Crystal  Symmetry  Case  Method  Remark  Result  experiment
ordered W0.5Mo0.5GeSi  Cm  -  PET-OMAD-S (machine-learned potential)  -  lowest optical phonon at the zone centre (negative if imaginary) 142.4 cm⁻¹  -
Mo2ReS8V  P-6m2  -  LDA  -  magnetic moment 0.0 μB/atom  -
rock-salt BrTl  Fm-3m  -  GGA-PBEsol  -  volume 35 Å³/atom  BrTl (Pm-3m): volume = 31.52 Å³/atom (diffraction)
Mg4SnSiO8  P3m1  +1% uniaxial strain along [0001]  GGA-PBEsol  -  mean transverse strain -0.259 %  -
HfO6Ti2  C222  -  GGA-PBE  without LO-TO splitting  highest zone-center phonon 955 cm-1  -
Al6Cu2Rh  C2/m  at 10 GPa  r²SCAN  -  lattice constant a 7.923 Å; lattice constant b 5.729 Å; lattice constant c 6.383 Å; density 4.812 g/cm³; mean distance to the nearest neighbour 2.426 Å; shortest distance from Rh to its first shell of neighbours 2.444 Å  -
S  P3221  at 1.5 GPa  PET-OMat-S+D3(BJ) (machine-learned potential)  -  volume 21 Å³/atom  S (Fddd) at ambient pressure: volume = 25.76 Å³/atom (298 K, diffraction)
InO3Sc  R3m  -  GGA-PBE  -  volume 15 Å³/atom  -
spinel CoFe2O4  Fd-3m  -  r²SCAN  -  formation energy -1.6 eV/atom  formation enthalpy = -1088.7 kJ/mol (cubic, 298 K)
GeS4Sb2  I-4m2  -  GGA-PBEsol  -  lowest optical phonon at the zone centre (negative if imaginary) -146.8 cm⁻¹  -
ClNa  -  -  GGA-PBEsol  -  volume 22 Å³/atom  volume = 22.19 Å³/atom (diffraction)
FePtGe2  P21  -2.4% biaxial strain in the (001) plane  GGA-PBE  -  lattice constant a 4.675 Å; lattice constant b 4.597 Å; lattice constant c 5.530 Å; density 11.07 g/cm³; mean distance to the nearest neighbour 2.444 Å; shortest distance from Fe to its first shell of neighbours 2.428 Å  -
ordered MgGe0.5Si0.5N2  P21  -  PW91  -  electron effective mass 0.31 m_e  -
O5Ta2  Pbam  +2.4% biaxial strain in the (010) plane  LDA  -  electron effective mass 0.67 m_e  -
BW2  I4/mcm  -3% biaxial strain in the (001) plane  PW91  -  density of states within about 0.2 eV of the Fermi level 0.550 states/eV per atom  -
rock-salt OZn  -  -  GGA-PBEsol  -  volume 10 Å³/atom  OZn (P63mc): volume = 11.90 Å³/atom (293 K, diffraction)
MnFeNi2  P4/mmm  -  GGA-PBEsol  -  calculated band gap 0.0 eV  -
C3Sn5  P-43m  -  PET-MAD-S 1.6 (machine-learned potential)  -  lowest optical phonon at the zone centre (negative if imaginary) 77.53 cm⁻¹  -
As2Pt  P-3m1  started as C2/m  PBE+D3(BJ)  -  bulk modulus 106 GPa  As2Pt (cubic pyrite, Pa-3): bulk modulus = 224 GPa (powder, synchrotron X-ray diffraction in diamond anvil cell)
ordered MoS1.5Se0.5  P3m1  -0.5% uniaxial strain along [1-100]  GFN1-xTB (tight binding)  doubtful: it relaxed to a cell whose proportions differ from the given one's by over 8%  energy relative to the unstrained cell 0.192 meV/atom; uniaxial stress, positive in tension -0.671 GPa  -
ordered Sc0.25Al0.75N  P3m1  -  GGA-PBEsol  -  lowest optical phonon at the zone centre (negative if imaginary) 119.6 cm⁻¹; mean electronic relative permittivity 5.326; long-wavelength refractive index (mean over directions) 2.308; birefringence (extraordinary less ordinary index) -0.005  -
TeZn  -  -  GW (G0W0 from PBE)  -  calculated smallest direct gap 2.270 eV  band gap = 2.26 eV (cubic, 300 K)
layered LiNiO2  R-3m  -  LDA  -  density of states within about 0.2 eV of the Fermi level 0.612 states/eV per atom; mean Fermi velocity 1.627 10⁵ m/s; spin polarisation near the Fermi level 98.41 %; largest spin moment on one atom 0.721 μB  -
Ag4HfNbSc2  Pmm2  -  GGA-PBEsol  -  density of states within about 0.2 eV of the Fermi level 0.977 states/eV per atom  -